First-principles data

PbFCl (F-43m) by HSE06 -> computed band gap 4.74 eV; vs experiment: PbFCl (P4/nmm): optical gap 4.59 eV (single crystal, transmission edge)
thallium aluminum phosphide TlAl₂P₃ (I4̄m2) by LDA -> computed band gap 1.13 eV